Ni3Se4 in Fd-3m, cubic ((001)-plane biaxial strain: +0.5%) was studied in HSE06, where its theoretical E_gap equals 0.00 eV. Measurements on unstrained Ni3Se4 (C2/m) find a band gap of 0 eV (metallic, no gap).
Within HSE06, Rb2NaTa3O9 in P-3m1, trigonal (lattice parameters set to K2NaTa3O9 values) is found to have a theoretical minimum direct energy gap of 3.767 eV.
Within optPBE-vdW, Ti2VS4Te2 in P3m1 is found to have a DOS within ~0.2 eV of EF of 0.714 states/eV per atom, a spin polarization P close to the Fermi level of 7.08 % and a maximum local spin moment of 0.813 Bohr magnetons.
Within PBEsol, CsK2TlCl4 in P2/m, monoclinic ((010)-plane biaxial strain: +0.5%) is found to have an effective mass of electrons of 0.67 m0.
Within HSE06+D3(BJ), C14H4Se12 in P-1, triclinic is found to have a theoretical minimum direct energy gap of 1.837 eV.
Pb2TiSnO6 in P4/mmm, tetragonal was studied in vdW-DF-C09 (remark: doubtful: it includes the strain energy of another functional's geometry), where its formation energy per atom equals -2.03 eV/atom.
Within r2SCAN, BaLaFeSbO6 in Cm, monoclinic is found to have an effective mass of electrons of 0.47 m0.
BaRh3Ni2 in P6/mmm, hexagonal was studied in r2SCAN, where its frequency of the lowest Γ-point optical mode (negative values denote imaginary frequencies) equals 87.88 1/cm.
La2NiSnO6 in P4/mmm, tetragonal (pressurized to 1.5 GPa) was studied in MACE-MPA-0 (machine-learned potential), where its average volume per atom equals 12.9 Å3/atom.
Within WC, SiO2 in P21 (+3% shear strain between [100] and [010]) is found to have a theoretical E_gap of 5.78 eV. Experimentally, unstrained SiO2 (quartz, P3121) has a band gap of 9.0 eV (approximate).
Within PET-MAD-S 1.6 (machine-learned potential), A15 V3Ge ([110] axis strained uniaxially by -1.5%) is found to have an elastic strain energy of 1.748 meV atom⁻¹ and a uniaxial tensile stress (negative in compression) of -2.752 GPa.
MoCo7 in P-6m2, hexagonal was studied in SevenNet-l3i5 (machine-learned potential), where its elastic constant C44 equals 77.89 GPa, its Hill-averaged Poisson ratio equals 0.305, its isotropic aggregate VP equals 5.729 km s⁻¹, its transverse wave speed cT in a polycrystalline solid equals 3.035 km s⁻¹ and its θD from elastic constants equals 452.0 K.
RuCu3Al3 in R3m, rhombohedral was studied in SCAN, where its DOS within ~0.2 eV of EF equals 0.473 states/eV per atom.
Y2RePt3Si4 in P-4m2, tetragonal was studied in HSE12, where its average volume per atom equals 16.9 Å3/atom.
Within r2SCAN, CdMnSe2 in Cm, monoclinic ((001)-plane biaxial strain: -0.8%) is found to have a unit-cell parameter a of 7.266 Å, a lattice parameter b of 4.225 Å, a lattice parameter c of 7.390 Å, a mass density of 5.041 g/cc, a mean nearest-neighbour distance of 2.560 Å and a distance from manganese to the closest atom in its first coordination shell of 2.534 Å.
Within LDA, Sr2RuAlO6 in Fm-3m (+1% biaxial strain in the (001) plane) (remark: not the ground state) is found to have a net magnetization of 0.15 μB per atom.
MgZn4O5 in Immm (-1% biaxial strain in the (001) plane) was studied in r2SCAN, where its effective mass of electrons equals 0.25 m0.
URh2Ge2 in P4/nmm, tetragonal was studied in LDA (remark: not the ground state; doubtful: it includes the strain energy of another functional's geometry), where its formation energy per atom equals -0.47 eV/atom.
Na6PO5Br in F-43m, cubic was studied in PBEsol, where its frequency of the lowest Γ-point optical mode (negative values denote imaginary frequencies) equals -35.83 1/cm.
Within HSE06, anatase-type SnO2 is found to have a theoretical E_gap of 3.34 eV. Experiment gives SnO2 (P42/mnm) a band gap of 3.54 eV.
Rb4AuI2Cl in P-1, triclinic was studied in PBEsol (remark: doubtful), where its harmonic average of the effective mass of holes over crystal directions equals 2.524 m0.
Within PBEsol, CrPt3 in P63/mmc, hexagonal is found to have a net magnetization of 0.58 μB per atom. Measurements on Cr0.25Pt0.75 (Pm-3m) find a saturation moment per atom of 0.63 μB (spontaneous magnetization).
HgGa6Al in P4/mmm, tetragonal (pressurized to 10 GPa) was studied in OFR2, where its average volume per atom equals 16.1 Å3/atom.
CaTiMnP2 in I-4m2, tetragonal was studied in PBEsol, where its DOS within ~0.2 eV of EF equals 0.674 states/eV per atom, its spin polarization P close to the Fermi level equals 26.13 % and its maximum local spin moment equals 1.978 Bohr magnetons.
SnPb2Si13 in P-42m was studied in MACE-MPA-0 (machine-learned potential), where its elastic constant C44 equals 34.52 GPa, its Hill-averaged Poisson ratio equals 0.309, its isotropic aggregate VP equals 5.212 km s⁻¹, its transverse wave speed cT in a polycrystalline solid equals 2.738 km s⁻¹ and its θD from elastic constants equals 318.1 K.
LaY4LuO9 in Cm, monoclinic was studied in SCAN (remark: doubtful), where its harmonic average of the effective mass of holes over crystal directions equals 3.574 m0.
In2Al4As5P in P3m1, trigonal was studied in PET-MAD-S 1.6 (machine-learned potential), where its compression modulus equals 66 GPa.
Within PBEsol+DMFT, Mo3VSe3Te5 in P3m1, trigonal (pressurized to 3 GPa) is found to have a largest local d moment surviving at long times in the paramagnet of 0.697 Bohr magnetons, a max. d-shell μ_inst of 1.952 Bohr magnetons and a quasiparticle mass renormalization of 1.665.
Within HSE06, Zn4P6N12S in I-43m, cubic ([111] axis strained uniaxially by -1.5%) is found to have a theoretical minimum direct energy gap of 5.998 eV.
Within PBEsol, Tl2VI5Br in I4mm (on the lattice of Cs2VI5Br) (remark: doubtful: it relaxed to a cell whose proportions differ from the given one's by over 8%) is found to have a net magnetization of 0.11 μB per atom.
Within PBEsol, Zr6CuBi2 in P-62m, hexagonal (remark: without LO-TO splitting) is found to have a top zone-centre optical mode of 217 1/cm.
ordered In1.5Ga0.5Ge2O7 in R-3m, rhombohedral was studied in PBEsol, where its average volume per atom equals 10.3 Å3/atom.